Computed values

compound, symmetry, case, method, remark, highest zone-center phonon frequency [cm⁻¹], experiment
FeGaPb, F-43m, -, HSEsol, not the ground state; without LO-TO splitting, 195, -
LaPdZnGe2, I-4m2, -1% biaxial strain in the (110) plane, HSE06, without LO-TO splitting, 241, -
VGeSb, I4mm, on the lattice of VGeAs, r2SCAN, without LO-TO splitting, 300, -
TiNiCuAl, F-43m, at 8 GPa, PBEsol, without LO-TO splitting, 337, -
Pt5PdGe2Si, Amm2, -, SevenNet-0 (machine-learned potential), without LO-TO splitting, 335, -
SrAuZn2Ga, Imm2, -, PBEsol, without LO-TO splitting, 182, -
LiZnPO4, I-4, -, PET-OMAD-S+D3(BJ) (machine-learned potential), without LO-TO splitting, 1006, -
Cr3Si, Fm-3m, -, PBEsol, without LO-TO splitting, 389, -
Rh5Cd, P4/mmm, +1.2% uniaxial strain along [110], PET-OMAD-S (machine-learned potential), without LO-TO splitting, 236, -
Mo3IrRhAl3, P3m1, -, PET-OMAD-S (machine-learned potential), without LO-TO splitting, 371, -
CsLi2BiBr6, R-3, +1% biaxial strain in the (10-10) plane, PBEsol, without LO-TO splitting, 253, -
ScZr3C, Pm-3m, on the lattice of ScZr3O, PBEsol, without LO-TO splitting, 578, -
HfSnPtSe6, R3, +1.2% biaxial strain in the (0001) plane, PET-OMat-S+D3(BJ) (machine-learned potential), without LO-TO splitting, 217, -
Al3B3As4Sb2, P3m1, +1.5% biaxial strain in the (0001) plane, PBEsol, without LO-TO splitting, 604, -
Ge2BiSbSe5, R3m, -, rVV10, without LO-TO splitting, 201, -
MoTi, Pm-3m, -, r2SCAN, without LO-TO splitting, 247, -
Gd2MnFe2, Immm, -, MACE-MPA-0 (machine-learned potential), doubtful: it relaxed to a cell whose proportions differ from the given one's by over 8%; without LO-TO splitting, 191, -
LiSO3F, C2/m, -, CHGNet 0.3.0+D3(BJ) (machine-learned potential), without LO-TO splitting, 1252, -
Co2HfSi2, I4/mmm, +1.5% biaxial strain in the (100) plane, r2SCAN, without LO-TO splitting, 510, -
T′-La2CuO4, I4/mmm, -0.75% biaxial strain in the (100) plane, HISS, without LO-TO splitting, 526, "unstrained La2CuO4 (Cmce): highest zone-centre phonon 684 cm⁻¹ (10 K, infrared reflectance with Kramers-Kronig analysis)"
HgZn2CdSSe3, Cm, "+1.5% biaxial strain in the (001) plane, other dimensions held", Stillinger-Weber (force field), without LO-TO splitting, 408, -
Ti4ZrRh, P4/mmm, -, HSE06, without LO-TO splitting, 333, -
ZrSn6, Fm-3m, -, PBEsol, without LO-TO splitting, 160, -
Sb3GaS4Te2, Cm, -, SevenNet-0 (machine-learned potential), without LO-TO splitting, 318, -